Calculated properties

Compound, Symmetry, experiment, Functional, Remark, Result
Ca₂₄CrRu₅O₃₆, "P3̄, #147", -, DFT (r2SCAN), the magnetic order is undecided, maximum on-site magnetic moment 2.32 Bohr magnetons; magnetic polarization J 0.06 T; absolute spin polarisation at the Fermi level 96 %; energetic preference for ferromagnetism over the lowest-lying alternative ordering -12 meV per magnetic atom
Y5UN6, C2/m, -, DFT (r2SCAN), the magnetic order is undecided, maximum on-site magnetic moment 0.91 Bohr magnetons; magnetic polarization J 0.07 T; absolute spin polarisation at the Fermi level 12 %; energetic preference for ferromagnetism over the lowest-lying alternative ordering 1 meV per magnetic atom
Np2IrZnGe2, Pmc21, -, DFT (r2SCAN), the magnetic order is undecided, maximum on-site magnetic moment 3.61 Bohr magnetons; magnetic polarization J 0.70 T; absolute spin polarisation at the Fermi level 49 %
Ti₂V₄O₉, "P3̄c1, #165", -, r2SCAN+U+rVV10, -, maximum on-site magnetic moment 1.83 Bohr magnetons; magnetic polarization J 0.00 T; energetic preference for ferromagnetism over the lowest-lying alternative ordering -86 meV per magnetic atom
Ni(OH)F, R3m, -, r2SCAN+U+rVV10, the magnetic order is undecided, maximum on-site magnetic moment 1.71 Bohr magnetons; magnetic polarization J 0.00 T; energetic preference for ferromagnetism over the lowest-lying alternative ordering 0.0 meV per magnetic atom
Ba5BiIr4O18, P1, -, DFT-PBEsol, -, maximum on-site magnetic moment 0.80 Bohr magnetons; magnetic polarization J 0.00 T
alpha-Sr₂CrO₄, -, -, DFT (r2SCAN), -, maximum on-site magnetic moment 1.59 Bohr magnetons; magnetic polarization J 0.00 T; absolute spin polarisation at the Fermi level 0.00 %; energetic preference for ferromagnetism over the lowest-lying alternative ordering -15 meV per magnetic atom
Mo2O3, R-3c, -, r2SCAN+U+rVV10, -, maximum on-site magnetic moment 1.68 Bohr magnetons; magnetic polarization J 0.00 T; energetic preference for ferromagnetism over the lowest-lying alternative ordering -210 meV per magnetic atom
Ba₂NbVO₆, "I4/mmm, #139", -, hybrid DFT (HSE06), -, maximum on-site magnetic moment 1.51 Bohr magnetons; magnetic polarization J 0.00 T; energetic preference for ferromagnetism over the lowest-lying alternative ordering -16 meV per magnetic atom
VBe₈Si₇As₁₂P₄, "P1, #1", -, r2SCANh, -, maximum on-site magnetic moment 1.26 Bohr magnetons; magnetic polarization J 0.00 T; energetic preference for ferromagnetism over the lowest-lying alternative ordering -23 meV per magnetic atom
Sr₁₁LaFe₆Mo₆O₃₆, "P1, #1", -, r2SCAN+U, -, maximum on-site magnetic moment 3.94 Bohr magnetons; magnetic polarization J 0.14 T; energetic preference for ferromagnetism over the lowest-lying alternative ordering -96 meV per magnetic atom
CaCo₂As₂, "I4/mmm, #139", "ordered moment 0.37 μB (for Co, 10 K, saturation magnetisation)", r2SCAN+rVV10, -, maximum on-site magnetic moment 0.84 Bohr magnetons; magnetic polarization J 0.23 T; absolute spin polarisation at the Fermi level 16 %; energetic preference for ferromagnetism over the lowest-lying alternative ordering 8 meV per magnetic atom